Simulation summary

| compound | space group | system | theory | result | observed |
|---|---|---|---|---|---|
| hexagonal sodium antimonide | - | - | PBE | cell length a 5.361 Å; lattice parameter c 9.533 Å; density ρ 2.670 g/cm^3; mean nearest-neighbour distance 3.133 Å; shortest interatomic distance 3.095 Å | a = 5.366, c = 9.515 Å (hexagonal), density = 2.67 g/cm³ (hexagonal, calculated density) |
| tetragonal LiNSr | P42/mmc, tetragonal | - | PBE | cell length a 3.925 Å; lattice parameter c 7.094 Å; density ρ 3.299 g/cm^3; mean nearest-neighbour distance 2.190 Å; mean Sr–neighbor distance (4 nearest neighbors) 2.645 Å | a = 3.924, c = 7.085 Å |
| 2H-molybdenum ditelluride | P63/mmc, hexagonal | - | r²SCAN+rVV10 | cell length a 3.542 Å; lattice parameter c 14.19 Å; density ρ 7.567 g/cm^3; mean nearest-neighbour distance 2.721 Å; avg. interlayer spacing 7.093 Å | a = 3.519, c = 13.964 Å (2H, slightly Te-deficient, MoTe2-x with x 0.01-0.1), density = 7.7 g/cm³ |
| monoclinic Ge2N4Si | P21/m, monoclinic | - | PBEsol | cell length a 7.879 Å; cell parameter along the b axis 3.022 Å; lattice parameter c 7.911 Å | - |
| In2AlAsSb2 | P3m1 | - | PBE | cell length a 4.495 Å; lattice parameter c 10.97 Å | - |
| tetragonal InN2Sc | P4/mmm, tetragonal | substitutional Ca impurity at the Sc site (Ca_{Sc}), 1 of 8 replaced | PBEsol | cell length a 3.242 Å; lattice parameter c 4.601 Å; mean distance between the dopant and its 6 nearest neighbours 2.402 Å; ΔV_atom/V_atom 1.291 % | - |
| RuAl2 | Fddd | Hg substituting for Al, 1 in 16 | r²SCAN | cell length a 4.727 Å; cell parameter along the b axis 8.035 Å; lattice parameter c 8.870 Å; mean distance between the dopant and its 10 nearest neighbours 2.723 Å; ΔV_atom/V_atom 2.245 % | - |
| rhombohedral C3Ti4 | R-3m, rhombohedral | substitutional P impurity at the C site (P_{C}) (6-fold site), 1 of 12 replaced | PBE | cell length a 3.580 Å; lattice parameter c 24.78 Å; mean distance between the dopant and its 6 nearest neighbours 2.441 Å; ΔV_atom/V_atom 3.069 % | - |
| rhombohedral Ga2GeSe | R3m, rhombohedral | - | PBE+D3(BJ) | cell length a 4.115 Å; lattice parameter c 19.77 Å | - |
| Ti2ZrCN2 | I4mm | - | r²SCAN | cell length a 3.111 Å; lattice parameter c 13.32 Å; density ρ 5.848 g/cm^3; mean nearest-neighbour distance 2.114 Å; shortest interatomic distance 2.057 Å | - |
| cubic C3GeSi4 | P-43m, cubic | substitutional N impurity at the Ge site (N_{Ge}), 25% N substitution | PBE | cell length a 4.592 Å; mean distance between the dopant and its 4 nearest neighbours 1.939 Å; ΔV_atom/V_atom -5.752 % | - |
| G-phase Ge7Hf6Ni16 | - | substitutional In impurity at the Ge site (In_{Ge}) (site 2 of 2), 1 of 7 replaced | PBEsol | cell length a 11.54 Å; mean distance between the dopant and its 8 nearest neighbours 2.474 Å; ΔV_atom/V_atom 2.058 % | - |
| SiO2 | Ima2 | - | PBEsol | cell length a 9.877 Å; cell parameter along the b axis 8.572 Å; lattice parameter c 5.123 Å | - |
| orthorhombic AsIn3P2 | Pmm2, orthorhombic | - | r²SCAN | cell length a 4.224 Å; cell parameter along the b axis 12.67 Å; lattice parameter c 5.966 Å | - |
| Pb2CGe | R3m | N substituting for C, 14.3% N | PBEsol | cell length a 4.061 Å; lattice parameter c 20.91 Å; mean distance between the dopant and its 4 nearest neighbours 2.400 Å; ΔV_atom/V_atom 0.459 % | - |
| trigonal antimony triiodide | - | -0.5% biaxial strain in the (0001) plane | PBE+D3(BJ) | cell length a 7.356 Å; lattice parameter c 20.57 Å | unstrained SbI3 (BiI3 type, R-3): a = 7.48 Å |
| Sc4InN5 | R-3m | C substituting for N (site 2 of 3), 20% C | PBE | cell length a 3.231 Å; lattice parameter c 39.98 Å; mean distance between the dopant and its 6 nearest neighbours 2.345 Å; ΔV_atom/V_atom 2.300 % | - |
| 4H-germanium | - | - | PBE | cell length a 4.068 Å; lattice parameter c 13.32 Å; density ρ 5.052 g/cm^3; mean nearest-neighbour distance 2.489 Å; minimum pair distance r_min (H atoms omitted) 2.485 Å | a = 3.99, c = 13.107 Å (4-layer polytype, powder X-ray diffraction refinement); Ge (diamond cubic, Fd-3m): density = 5.36 g/cm³ |
| half-Heusler yttrium platinum antimonide | - | - | PBEsol | cell length a 6.530 Å | a = 6.532 Å (powder) |
| hexagonal NbS4W | P-6m2, hexagonal | substitutional Sb impurity at the S site (Sb_{S}) (next to 3 Nb), 25% Sb substitution | PBE+D3(BJ) | cell length a 3.171 Å; lattice parameter c 13.06 Å; mean distance between the dopant and its 3 nearest neighbours 2.992 Å; ΔV_atom/V_atom 5.367 % | - |
| wurtzite zinc sulphide | - | - | PBEsol | cell length a 3.783 Å; lattice parameter c 6.211 Å; density ρ 4.203 g/cm^3; mean nearest-neighbour distance 2.320 Å; shortest interatomic distance 2.320 Å | a = 3.82, c = 6.25 Å (wurtzite), density = 4.09 g/cm³ (wurtzite 2H, X-ray density) |
| CrGeTe3 | - | substitutional vanadium impurity at the Cr site in a sheet, 1 of 6 replaced | PBE | cell length a 6.908 Å; vertical height h between the lowest and highest atoms 3.457 Å; mean distance between the dopant and its 6 nearest neighbours 2.799 Å; relative change in area per atom 0.240 % | - |
| willemite-II Si3N4 | I-43d | O substituting for N, 1 in 16 | PBEsol | cell length a 6.490 Å; mean distance between the dopant and its 3 nearest neighbours 1.825 Å; ΔV_atom/V_atom 0.783 % | - |
| trigonal Mg2S3SeZn2 | P3m1, trigonal | substitutional Br impurity at the Se site (Br_{Se}), +1.6% biaxial strain in the (0001) plane (indexed on the ordered cell), 1 in 4 | PBEsol | cell length a 4.007 Å; lattice parameter c 12.84 Å; mean distance between the dopant and its 4 nearest neighbours 2.669 Å; ΔV_atom/V_atom 1.068 % | - |
| Sb2STe2 | - | sheet | PBE | cell length a 4.155 Å; cell parameter along the b axis 15.04 Å; vertical height h between the lowest and highest atoms 7.258 Å | - |
| trigonal Hf5N6Ti | P-3m1, trigonal | substitutional Zr impurity at the Hf site (Zr_{Hf}) (site 2 of 3), 1 of 20 replaced | PBE | cell length a 3.191 Å; lattice parameter c 15.57 Å; mean distance between the dopant and its 6 nearest neighbours 2.284 Å; ΔV_atom/V_atom 0.122 % | - |
| monoclinic Ge3O8Sn | C2/m, monoclinic | - | r²SCAN | cell length a 8.956 Å; cell parameter along the b axis 5.940 Å; lattice parameter c 4.514 Å; density ρ 6.425 g/cm^3; mean nearest-neighbour distance 1.903 Å; β angle of the conventional unit cell 90.81 ° | - |
| Ga5AsSb4 | Cm | - | r²SCAN | cell length a 14.16 Å; cell parameter along the b axis 4.280 Å; lattice parameter c 10.46 Å; density ρ 5.488 g/cm^3; mean nearest-neighbour distance 2.579 Å; β angle of the conventional unit cell 119.6 ° | - |
| Ge2BiSb3Te8 | P1 | In substituting for Ge (site 2 of 2), 1 in 4 | PBEsol | cell length a 4.315 Å; cell parameter along the b axis 7.349 Å; lattice parameter c 13.28 Å; mean distance between the dopant and its 6 nearest neighbours 3.007 Å; ΔV_atom/V_atom 0.893 % | - |
| monoclinic AgAs4Co | P21/c, monoclinic | - | PBE | cell length a 6.041 Å; cell parameter along the b axis 5.995 Å; lattice parameter c 5.987 Å | - |
| tetragonal O8ScSi2Ta | I-4m2, tetragonal | substitutional Al impurity at the Si site (Al_{Si}) (site 1 of 2), 16.7% Al substitution | PBE | cell length a 6.559 Å; lattice parameter c 6.014 Å; mean distance between the dopant and its 4 nearest neighbours 1.740 Å; ΔV_atom/V_atom 1.239 % | - |
| rhombohedral AlLa2O6Sc | R-3, rhombohedral | - | PBE | cell length a 5.615 Å; lattice parameter c 13.53 Å; density ρ 6.009 g/cm^3; mean nearest-neighbour distance 2.046 Å; mean La–neighbor distance (3 nearest neighbors) 2.414 Å | - |